r²SCAN+rVV10 gives ordered Ba$_{0.5}$Sr$_{0.5}$NbO$_{3}$ (space group Fm$\bar{3}$m) (at 2.5 GPa) an atomic volume of 13 A^3/atom.

HSE gives In$_{4}$N$_{3}$Sb (space group Pmm2) an atomic volume of 19 A^3/atom.

GGA-PBEsol gives La$_{3}$Y$_{3}$Bi$_{3}$TeSe$_{2}$ (space group Cm) an atomic volume of 30 A^3/atom.

GGA-PBEsol gives ordered Ge$_{0.125}$Si$_{0.875}$ (space group I$\bar{4}$2m) (+3% biaxial strain in the (001) plane) an atomic volume of 21 A^3/atom.

PET-OMAD-S (machine-learned potential) predicts that CdPbPAs (space group R3m) has an atomic volume of 28 A^3/atom.

Measurements on GaS (P63/mmc) find a volume of 21.57 Å³/atom (diffraction). rVV10 gives hexagonal GaS an atomic volume of 22 A^3/atom.

In experiments on Sr2PbO4 (Pbam), the volume is 15.47 Å³/atom (diffraction). r²SCAN+rVV10 predicts that Sr2PbO4 (space group P21/m) has an atomic volume of 18 A^3/atom.

LAK predicts that Mg$_{3}$Sc$_{2}$Rh (space group P4/mmm) has an atomic volume of 21 A^3/atom.

r²SCAN gives In$_{2}$AlAs$_{3}$ (space group Cmc2$_{1}$) an atomic volume of 26 A^3/atom.

r²SCAN predicts that Be2Zn3Se3TeS (space group Cm) has an atomic volume of 21 A^3/atom.

DFT-LDA gives ScAgS2 (space group P-421m) an atomic volume of 18 A^3/atom.

HSE gives Cs2LaBiS4 (space group P2/m) an atomic volume of 32 A^3/atom.

HSE03 predicts that BaNi (space group P6$_{3}$/mmc) has an atomic volume of 27 A^3/atom.

GGA-PBEsol gives MgCd2HgSe4 (space group I-42m) (+1.2% biaxial strain in the (001) plane) an atomic volume of 28 A^3/atom.

As measured, K2SnCl6 (P4/mnc) has a volume of 27.61 Å³/atom (diffraction). HSE predicts that K$_{2}$SnCl$_{6}$ (space group P$\bar{3}$m1) has an atomic volume of 31 A^3/atom.

GFN1-xTB (tight binding) gives Nb$_{3}$MoS$_{8}$ (space group R3m) (remark: doubtful: it relaxed to a cell whose proportions differ from the given one's by over 8%) an atomic volume of 16 A^3/atom.